Calculated properties

Task: estimate the GFN1-xTB (tight binding) result for In2GaAlP4 in Cm, no. 8.
Answer: atomic volume 23.8 A^3/atom

Q: What does Vashishta (force field) give for moganite (SiO2) in C2/c, no. 15?
A: The atomic volume is 12.8 A^3/atom.
In the lab, it shows a volume of 12.67 Å³/atom (298 K, diffraction).

Q: What does rigid-ion Morse (force field) give for orthorhombic BaTiO3 (-0.75% uniaxial deformation along [001]) (remark: doubtful)?
A: The atomic volume is 12.8 A^3/atom.
As measured, unstrained BaTiO3 (Amm2) has a volume of 12.87 Å³/atom (diffraction).

Q: What does DFT-PBEsol give for GeNiSi in F-43m, no. 216 (ε_biax = +1% in the (001) plane)?
A: The atomic volume is 14.3 A^3/atom.

Task: estimate the DFT-PBEsol result for Ca3PbS in Pm-3m, no. 221 (external pressure of 1 GPa).
Answer: atomic volume 28.6 A^3/atom

Q: What does PET-OMat-S (machine-learned potential) give for PbZrO3 in Amm2, no. 38 (external pressure of 6 GPa)?
A: The atomic volume is 14.3 A^3/atom.
In experiments on PbZrO3 (Amm2) at ambient pressure, the volume is 14.36 Å³/atom (diffraction).

Q: What does PET-MAD-S 1.6 (machine-learned potential) give for ScTaO4 in P21 (+1% uniaxial strain along [100])?
A: The atomic volume is 10.9 A^3/atom.

Q: What does DFT-PBEsol give for Sn3GeO8 in R-3, no. 148?
A: The atomic volume is 10.5 A^3/atom.

Q: What does DFT-PBE give for Pb3WO5BrCl in Cmcm (-1% biaxial strain in the (010) plane)?
A: The atomic volume is 19.7 A^3/atom.

Q: What does DFT-PBEsol give for Fe3Co4Ni5 in Pmm2, no. 25?
A: The atomic volume is 10.6 A^3/atom.

Q: What does PET-OMat-S (machine-learned potential) give for CoNi2WO6 in R3, no. 146?
A: The atomic volume is 10.8 A^3/atom.

Task: estimate the DFT-PBE result for Zn2As2O7 in C2/m, no. 12.
Answer: atomic volume 12.5 A^3/atom
As measured, Zn2As2O7 (C2/c) has a volume of 12.13 Å³/atom (240 K, diffraction).

Q: What does DFT-PBE give for RuCo2PtSi8 in R3m (-2% biaxial strain in the (0001) plane)?
A: The atomic volume is 14.1 A^3/atom.

Q: What does MACE-MPA-0+D3(BJ) (machine-learned potential) give for MgZnO2 in Pmn21, no. 31?
A: The atomic volume is 12.0 A^3/atom.

Task: estimate the DFT-PBEsol result for Cu2PdSn in Fm-3m, no. 225.
Answer: atomic volume 14.5 A^3/atom

Q: What does CHGNet 0.3.0 (machine-learned potential) give for SrFeO2 in P4/mmm, no. 123?
A: The atomic volume is 14.4 A^3/atom.
In the lab, it shows a volume of 13.84 Å³/atom (diffraction).

Task: estimate the DFT-PBEsol result for Ba2Pt5Pd5 in Cmmm, no. 65.
Answer: atomic volume 18.7 A^3/atom

Q: What does DFT-PBEsol give for In2GaAlN4 in P3m1, no. 156 (P3m1 atomic arrangement with 20% mixed pairs)?
A: The atomic volume is 13.2 A^3/atom.

Task: estimate the PBE+U result for Ni2GaPO6 in Cmcm, no. 63.
Answer: atomic volume 12.4 A^3/atom

Task: estimate the SevenNet-0+D3(BJ) (machine-learned potential) result for CdHg2Se3 in P3m1, no. 156.
Answer: atomic volume 29.3 A^3/atom

Task: estimate the PET-OMat-S (machine-learned potential) result for WAl4 in Cm, no. 8.
Answer: atomic volume 16.1 A^3/atom

Q: What does DFT-PBEsol give for Mg3Li2Au in P-3m1, no. 164 (ε_biax = +1.5% in the (10-10) plane)?
A: The atomic volume is 18.3 A^3/atom.

Q: What does MACE-MPA-0+D3(BJ) (machine-learned potential) give for SrAl2HfO6 in R32, no. 155?
A: The atomic volume is 10.3 A^3/atom.

Task: estimate the DFT (LDA) result for TiGeSi2O8 in P3m1 (at 10 GPa).
Answer: atomic volume 18.0 A^3/atom